According to PBE, wurtzite zinc sulfide (space group P6_3mc, no. 186) (+1% [0001] uniaxial strain) has a minimum optical phonon frequency ω_min at the Γ point (imaginary modes negative) of 68.14 cm⁻¹, a mean electronic dielectric constant ε_∞ of 5.856 and a directionally averaged long-wavelength refractive index of 2.420. In the lab, unstrained ZnS (ZnS type) shows an electronic permittivity of 5.07. In the lab, unstrained ZnS (zincblende, F-43m) shows a refractive index of 2.4 (300 K).
According to r2SCAN, Cu2PbGeS4 (space group I-4, no. 82) has a minimum optical phonon frequency ω_min at the Γ point (imaginary modes negative) of 39.59 cm⁻¹.
According to PET-OMAD-S (machine-learned potential), ScAlN2 (space group R-3m) has a minimum optical phonon frequency ω_min at the Γ point (imaginary modes negative) of 211.9 cm⁻¹.
According to SevenNet-0 (machine-learned potential), In3Ag5O4 (space group C2/m) has a minimum optical phonon frequency ω_min at the Γ point (imaginary modes negative) of -62.73 cm⁻¹.
According to LDA, Ag2PbGeO4 (space group P-3m1) has a minimum optical phonon frequency ω_min at the Γ point (imaginary modes negative) of 20.72 cm⁻¹.
At the vdW-DF-C09 level, zinc-blende CdSe (space group F-43m) (+1.5% uniaxial strain along [001]) shows a minimum optical phonon frequency ω_min at the Γ point (imaginary modes negative) of 178.6 cm⁻¹.
According to PBEsol, KAlF4 (space group Cmmm) has a minimum optical phonon frequency ω_min at the Γ point (imaginary modes negative) of 48.28 cm⁻¹, a mean electronic dielectric constant ε_∞ of 1.916 and a directionally averaged long-wavelength refractive index of 1.384.
At the PET-MAD-S 1.6 (machine-learned potential) level, KBaI3 (space group P4/mbm, no. 127) shows a minimum optical phonon frequency ω_min at the Γ point (imaginary modes negative) of -43.73 cm⁻¹.
According to PET-OMAD-S (machine-learned potential), zinc blende SiGe (-1% [111] uniaxial strain) has a minimum optical phonon frequency ω_min at the Γ point (imaginary modes negative) of 404.2 cm⁻¹.
According to PBE, boron subphosphide (B6P) (space group R-3m, no. 166) has a minimum optical phonon frequency ω_min at the Γ point (imaginary modes negative) of 328.6 cm⁻¹, a mean electronic dielectric constant ε_∞ of 7.540, a directionally averaged long-wavelength refractive index of 2.746 and an optical birefringence (extraordinary minus ordinary) of -0.002. Experiment gives B6P (R-3m) a refractive index of 2.8 (at 589 nm, in the basal plane, 300 K).
At the PET-OMAD-S (machine-learned potential) level, Y2GaSn2Sb (space group Amm2) shows a minimum optical phonon frequency ω_min at the Γ point (imaginary modes negative) of 43.97 cm⁻¹.
At the MACE-MPA-0 (machine-learned potential) level, Sc2BiAlO6 (space group R3) shows a minimum optical phonon frequency ω_min at the Γ point (imaginary modes negative) of 125.9 cm⁻¹.
At the PBEsol level, Ga2PAs (space group P3m1, no. 156) ((0001) in-plane biaxial strain of +0.8%) shows a minimum optical phonon frequency ω_min at the Γ point (imaginary modes negative) of 64.19 cm⁻¹.
At the MACE-MPA-0 (machine-learned potential) level, PbSnHfTiO6 (space group F-43m) shows a minimum optical phonon frequency ω_min at the Γ point (imaginary modes negative) of -168.0 cm⁻¹.
According to PET-OMat-S+D3(BJ) (machine-learned potential), Sr3SbCl3 (space group Pm-3m, no. 221) has a minimum optical phonon frequency ω_min at the Γ point (imaginary modes negative) of 45.30 cm⁻¹.
According to MACE-MPA-0 (machine-learned potential), BAlSb2 (space group P-4m2, no. 115) (+1.2% [110] uniaxial strain) has a minimum optical phonon frequency ω_min at the Γ point (imaginary modes negative) of 80.70 cm⁻¹.
At the PBEsol+D3(BJ) level, 2H-copper aluminum oxide (space group P6_3/mmc, no. 194) ((0001) in-plane biaxial strain of +1.2%) shows a minimum optical phonon frequency ω_min at the Γ point (imaginary modes negative) of 71.34 cm⁻¹ and a mean electronic dielectric constant ε_∞ of 5.710. Measurements on unstrained CuAlO2 (R-3m) find an electronic permittivity of 5.1 (single crystal, in the basal plane, fit to refractive-index dispersion from interference fringes).
At the PET-OMat-S (machine-learned potential) level, ScCu2 (space group I4/mmm, no. 139) shows a minimum optical phonon frequency ω_min at the Γ point (imaginary modes negative) of 154.6 cm⁻¹.
According to SevenNet-l3i5 (machine-learned potential), Co3NiGeSi3 (space group Pm, no. 6) (remark: doubtful: it relaxed to a cell whose proportions differ from the given one's by over 8%) has a minimum optical phonon frequency ω_min at the Γ point (imaginary modes negative) of 131.5 cm⁻¹.
At the PET-MAD-S 1.6 (machine-learned potential) level, YIn2N3 (space group P-3m1, no. 164) shows a minimum optical phonon frequency ω_min at the Γ point (imaginary modes negative) of 103.6 cm⁻¹.
At the PW91 level, a 2D slab of germanium diselenide (GeSe2) shows a minimum optical phonon frequency ω_min at the Γ point (imaginary modes negative) of 103.1 cm⁻¹.
According to AM05, BaAlSi (space group P-6m2, no. 187) (biaxially strained by -1.5% in the (0001) plane, cell otherwise fixed) has a minimum optical phonon frequency ω_min at the Γ point (imaginary modes negative) of 112.7 cm⁻¹.
At the PET-OMAD-S (machine-learned potential) level, Ga3Al3PSb5 (space group P3m1, no. 156) shows a minimum optical phonon frequency ω_min at the Γ point (imaginary modes negative) of 29.41 cm⁻¹.
At the PBEsol level, CdZn2O3 (space group Imm2, no. 44) shows a minimum optical phonon frequency ω_min at the Γ point (imaginary modes negative) of 75.31 cm⁻¹.